Simulation summary

* BaPt₂Zn₂ (I4/mmm, No. 139), at 3 GPa: r2SCAN average volume per atom 20.3 Å^3/atom
* gahnite (zinc aluminate): PBEsol average volume per atom 9.5 Å^3/atom [measured: volume = 9.46 Å³/atom (diffraction)]
* CuInPd (P2₁/m, No. 11): MACE-MPA-0 (machine-learned potential) incompressibility 115 GPa
* PdCo₈ (I4/mmm, No. 139), +1% biaxial strain in the (001) plane: PBEsol+DMFT maximum long-time d-shell magnetic moment in the paramagnetic phase 1.020 μ_B, maximum equal-time d-shell moment 1.697 μ_B, quasiparticle mass renormalization 2.749
* Sr2Zn2O2SeTe (P3m1), on the lattice of Ba2Zn2O2SeTe: r2SCAN calculated Eg (direct) 1.258 eV
* CaHf2Pt3 (P4/mmm): r2SCAN crystallographic density Dx 13.82 g/cc, average nearest-neighbor distance 2.847 angstrom, lattice parameter a 3.371 angstrom, c lattice constant 10.39 angstrom, mean distance between the hafnium site and the 8 closest atoms 2.821 angstrom
* TeSe₂ (C2/m, No. 12): LDA average volume per atom 26.0 Å^3/atom
* rock salt niobium carbide, +2.25% uniaxial strain along [111], other dimensions held: PBEsol average nearest-neighbor distance 2.242 angstrom, shortest bond length from Nb to its first coordination sphere 2.242 angstrom, maximum distance from Nb to its first-shell neighbors 2.242 angstrom
* MgCd₂SSe₂ (P3m1, No. 156): PBEsol calculated Eg (direct) 0.813 eV
* LaPdAgGa2 (I-4m2): PBEsol E_f -0.60 eV atom⁻¹
* WMoSn (I4/mmm, No. 139): rev-vdW-DF2 N(E) within ~0.2 eV of EF 0.346 states/eV per atom
* Ga3Al2P3Sb2 (Imm2), -1% biaxial strain in the (001) plane: PBE0 calculated band gap 1.61 eV
* bronze-phase titanium dioxide, +1.5% uniaxial strain along [001]: HISS calculated Eg (direct) 5.361 eV [measured: unstrained TiO2 (anatase, I41/amd): smallest direct gap = 3.98 eV (experiment quoted from earlier work)]
* MgInBr₂Cl (P4/mmm, No. 123): HSE06 calculated Eg (direct) 3.562 eV, directionally averaged hole effective mass (harmonic mean) 0.546 m₀
* KCu₃SSe (P3m1, No. 156): PET-OMAD-S (machine-learned potential) average volume per atom 23.7 Å^3/atom
* Ti₅Ru (P4/mmm, No. 123): PET-MAD-S 1.6 (machine-learned potential) incompressibility 105 GPa
* Ca2Li2SeTeF2 (P4mm): HSE06 calculated band gap 2.84 eV
* Ti₂TaSn (Cmcm, No. 63): MACE-MPA-0 (machine-learned potential) average volume per atom 17.9 Å^3/atom
* KSrCO₃F (P6̄m2, No. 187), -3% biaxial strain in the (0001) plane: r2SCAN strain-induced change in total energy 14.08 meV per atom, average of the two in-plane principal stresses (tension taken as positive) -4.643 GPa
* ordered AuGaPSb₀.₅As₀.₅ (P2, No. 3): PET-OMAD-S (machine-learned potential) average volume per atom 22.4 Å^3/atom
* BaPb₃Ga₄O₁₀ (P1, No. 1): MS-B86bl calculated Eg (direct) 2.611 eV
* AgGe₂SiP₄ (Fmm2, No. 42): PBEsol E_f -0.02 eV atom⁻¹
* Y₂AgAl₇ (P4̄m2, No. 115): rev-vdW-DF2 N(E) within ~0.2 eV of EF 0.396 states/eV per atom
* cubic magnesium silicide, at 3 GPa: r2SCAN lattice parameter a 6.231 angstrom, crystallographic density Dx 2.106 g/cc, average nearest-neighbor distance 2.698 angstrom, shortest bond length from Si to its first coordination sphere 2.698 angstrom, maximum distance from Si to its first-shell neighbors 2.698 angstrom, dilatation ΔV/V -4.527 % [measured: Mg2Si (Fm-3m) at ambient pressure: density = 1.95 g/cm³; Mg2Si (β (antifluorite), Fm-3m) at ambient pressure: a = 6.35 Å (precipitate in Al alloy matrix)]
* MgSiO3 post-perovskite (Cmcm), -1% uniaxial strain along [010]: r2SCAN lowest optical phonon frequency at Γ (imaginary shown as negative) 214.9 cm⁻¹, mean clamped-ion dielectric constant 3.181, n_avg (long-wavelength limit, mean over directions) 1.784 [measured: unstrained MgSiO3 (Pbca): electronic permittivity = 2.66 (along c, 60 K, polarised infrared reflectance); unstrained MgSiO3 (clinoenstatite): refractive index = 1.66 (at 589 nm, single listed index)]
* ordered Sr₀.₅Ca₀.₅Ag₂S₂ (C2/m, No. 12), on the lattice of BaCaAg4S4: HSE06 (remark: without LO-TO splitting) maximum zone-center phonon frequency (no LO-TO splitting) 251 cm⁻¹
* AgLa₂Y (P4/mmm, No. 123): PET-OMAD-S (machine-learned potential) average volume per atom 29.1 Å^3/atom
* ScNb₂Mn₃ (P4/mmm, No. 123), at 4 GPa: PBEsol calculated band gap 0.00 eV
* Pt5Pd (Cmmm): PBEsol average volume per atom 14.9 Å^3/atom
* TiZrTaSe6 (P3m1): HSE12 N(E) within ~0.2 eV of EF 0.265 states/eV per atom
* PtNi₃Ge₂ (P4mm, No. 99): PBEsol (ρλ)_c 36.32 10⁻¹⁶ Ω m²
* Mn₂GaBi₃ (P4̄m2, No. 115): MS1 (remark: doubtful: it includes the strain energy of another functional's geometry) E_f 0.12 eV atom⁻¹